1. CaFe2Si2 [I4/mmm, tetragonal]: DFT (r2SCAN) lattice parameter a 3.853 Å, lattice constant c 10.51 Å [observed: a = 3.939 Å (powder X-ray diffraction)]
2. AlO4Pt [I41md, tetragonal], neutral platinum-on-aluminum antisite defect, 24-atom cell: DFT (LDA) (remark: doubtful: the average over energy may be far from the value at the Fermi level itself, and can even change the other way) DOS near E_F (about ±0.4 eV) 0.411 states/eV per atom
3. Ba4S3O [P-43m]: hybrid DFT (HSE06) average electron effective mass 0.41 m_0
4. caesium iodate [Pmn21, orthorhombic]: hybrid DFT (HSE06) theoretical VBM–CBM gap 4.22 eV [observed: CsIO3 (R3m): band gap = 4.2 eV (powder)]
5. WAl4 [Cm], Zr substituting for W (11-fold site), 1 in 9: DFT (PBEsol) DOS near E_F (about ±0.4 eV) 0.319 states/eV per atom
6. PbPd8Sn3 [Pm, monoclinic]: DFT (r2SCAN) DOS near E_F (about ±0.4 eV) 0.347 states/eV per atom
7. Al2CaRh2(100) surface [P4/nmm, tetragonal], 4.3 Å film: DFT (LDA) (remark: doubtful: it includes the strain energy of another functional's geometry) surface energy γ 1.56 J/m2
8. PtTi5Zn2 [C2/m, monoclinic], gallium substitutional on zinc, 1 in 8: DFT (PBEsol) substitution energy -0.67 eV